DFT results

compound; symmetry; measured; functional; net spin moment [μ_B/atom]
Co2VGa; Fm-3m; net moment = 0.5 μB/atom (at 2 K, by magnetometry, on a single crystal); r²SCAN; 0.50
cubic EuB6 (europium hexaboride); Pm-3m, no. 221; net moment = 1 μB/atom; r2SCAN+D4; 0.98